Computed values

According to vdW-DF-C09, Sr2La4Sn3O2 [I4/mmm, no. 139] (remark: doubtful: it includes the strain energy of another functional's geometry) has a formation energy of -1.6 eV per atom.

At the GGA-PBEsol level, BaRa3F8 [Pm-3m, no. 221] shows a mean electronic relative permittivity of 2.440, a long-wavelength refractive index (mean over directions) of 1.562 and a birefringence (extraordinary less ordinary index) of 0.000.

According to PET-MAD-S 1.6 (machine-learned potential), Pd2AgSb [Fm-3m, no. 225] has a bulk modulus of 149 GPa.

According to r²SCAN, Nb-site Ru (RuNb) in Nb4O5 [P4_2/nmc, no. 137] (1/16 substitution) has a density of states within about 0.4 eV of the Fermi level of 0.251 states/eV per atom.

At the r²SCAN level, Ni3Si2Ge2 [Cm] shows a density of states within about 0.4 eV of the Fermi level of 0.323 states/eV per atom and an energy of mixing from Ni3Si4 and Ni3Ge4 in the R-3m structure of 23.45 meV/atom.

According to r²SCAN, a (311)-oriented surface of ScRh3 [Pm-3m, no. 221] (slab thickness = 3.5 Å) has a density of states within about 0.2 eV of the Fermi level of 1.610 states/eV per atom.

According to HSE, a (11-20)-oriented surface of VMo3Ga2C2 [P3m1, no. 156] (slab thickness = 4.5 Å) (remark: doubtful: it includes the strain energy of another functional's geometry) has a surface energy of 2.5 J/m².

According to GGA-PBEsol, the neutral H interstitial (H_i) in Ta5TiC5Si [Cm, no. 8] (36 atoms/cell) has a density of states within about 0.4 eV of the Fermi level of 0.321 states/eV per atom.

According to SevenNet-0 (machine-learned potential), Cu5Sb [C2/m] has a volume of 14 Å³ per atom.

At the HSE level, a (001)-oriented film of Hf2IrPd (~9 Å thick, indexed on the ordered crystal's axes, outermost Ir replaced by Co) shows a density of states within about 0.2 eV of the Fermi level of 0.571 states/eV per atom.

According to PET-OMAD-S (machine-learned potential), Mg3S2Se [Immm] has a volume of 18 Å³ per atom.

At the GGA-PBEsol level, S-site As (AsS) (site 1 of 3) in La3MnGaS7 [P6_3, no. 173] (1/14 substitution) (remark: not the ground state; doubtful: the moment doesn't fit the electron count, so bands are partly filled on this k-mesh) shows a net spin moment of the cell of 8.5 μB and a largest spin moment on one atom of 3.739 μB.

At the r²SCAN level, the (010) surface of Zr2TiRuN4 [P21/m] (8.0 Å film) shows a surface energy of 2.4 J/m².

At the GGA-PBEsol level, YAgSi [Pnma, no. 62] shows a density of states within about 0.4 eV of the Fermi level of 0.267 states/eV per atom.

According to HSE, a neutral Ni vacancy in PdNi3GeSi3 [R3] (32-atom cell, from the pure elements) (remark: doubtful: it includes the strain energy of another functional's geometry) has a formation energy of 0.8 eV.

At the GGA-PBEsol level, Sn-site Lu (LuSn) in columbite-type tin dioxide (doped with 12.5% lutetium) shows a calculated widest gap near the Fermi level of 1.538 eV and a calculated gap between filled and empty levels of 0.000 eV. In experiments on SnO2 (Pbcn), the band gap is 3.74 eV (film, optical transmission).

At the HSE level, Zr substituting for Nb in Ti2NbMo5 [I4/mmm] (1 in 4) shows a density of states within about 0.4 eV of the Fermi level of 0.883 states/eV per atom.

At the r²SCAN level, O substituting for F (next to 1 Fe and 2 Mg) in MgFeF4 [C2/c] (1 in 16) shows a calculated widest gap near the Fermi level of 1.736 eV and a calculated gap between filled and empty levels of 0.022 eV.

According to HSE, AuSn2Sb [R-3m, no. 166] has a density of states within about 0.2 eV of the Fermi level of 0.350 states/eV per atom and a mean Fermi velocity of 11.59 10⁵ m/s.

According to r²SCAN, a (010)-oriented surface of Nb3Mo2Ru [Cmmm, no. 65] (slab thickness = 20.2 Å) has a surface energy of 2.7 J/m².

According to HISS, In substituting for Pd (next to 3 Ga and 6 La) in LaPdGa [P-62m] (16.7% In) has a density of states within about 0.4 eV of the Fermi level of 0.500 states/eV per atom.

At the HISS level, a (11-20)-oriented film of potassium hexafluoroiridate(V) (~8 Å thick, indexed on the ordered crystal's axes, outermost F replaced by Cl) shows a largest spin moment on one atom of 1.106 μB.

According to LAK, Mg-site Ir (IrMg) in magnesium metasilicate post-perovskite [Cmcm, no. 63] (1/6 substitution) has a net spin moment of the cell of 1 μB and a largest spin moment on one atom of 0.769 μB.

According to r2SCAN+D4, a neutral O monovacancy (VO) (next to 4 Mg and 2 Zn) in ordered Mg0.75Zn0.25O [C2/c, no. 15] (relative to the pure elements, supercell of 32 atoms) (remark: doubtful: it includes the strain energy of another functional's geometry) has a formation energy of 6.1 eV.